First-principles data

| crystal | space group | system | experimental value | theory | remark | result |
|---|---|---|---|---|---|---|
| WMo3S6Te2 | P3m1 | +1.2% biaxial strain in the (0001) plane | - | r2SCAN+rVV10 | - | lowest zone-center optical phonon frequency (negative if imaginary) 17.50 cm⁻¹ |
| Mg2Zr2Al intermetallic | #139 | - | - | rev-vdW-DF2 | - | ΔE_f -0.20 eV per atom |
| HfYNO2 | #24 | - | - | r2SCAN | - | hole eff. mass (directional harmonic avg.) 1.027 m₀ |
| VRhSb | F-43m | at 2.5 GPa | - | r2SCAN | - | mean atomic volume 18.1 Å³ per atom |
| In2Ga3P4As | Imm2 | - | - | r2SCAN | - | ΔE_f -0.44 eV per atom |
| HfW4Se10 (hafnium tungsten selenide) | #164 | - | - | N12 | doubtful: it includes the strain energy of another functional's geometry | ΔE_f -0.46 eV per atom |
| CaLaRu2Sn2 intermetallic | #99 | - | - | PBEsol | - | density of electronic states g(E) within roughly 0.4 eV on either side of the Fermi level 0.601 states/eV per atom |
| PbCd3Se4 (lead cadmium selenide) | #121 | - | - | SevenNet-0+D3(BJ) (machine-learned potential) | - | mean atomic volume 31.0 Å³ per atom |
| ferroelectric LN | #161 | -1% equibiaxial strain in (11-20) | unstrained LiNbO3 (R3c): volume = 10.62 Å³/atom (diffraction) | r2SCAN | - | mean atomic volume 10.4 Å³ per atom |
| ScGa4N5 (scandium gallium nitride) | #119 | - | - | HSE06 | - | theoretical direct gap E_g,dir 3.233 eV |
| CaPbHf2O6 (calcium lead hafnium oxide) | #44 | +3% equibiaxial strain in (100) | - | B1WC | - | theoretical direct gap E_g,dir 4.427 eV |
| TaW3Mo3Al intermetallic | #146 | - | - | PBEsol | - | lowest zone-center optical phonon frequency (negative if imaginary) 102.5 cm⁻¹; basal-plane resistivity due to electron-phonon scattering at 300 K 45.97 uOhm cm; phonon-induced electrical resistivity in the c direction at 300 K 45.94 uOhm cm; λ_e-ph 0.787; mean free path of electrons at 300 K 2.583 nm |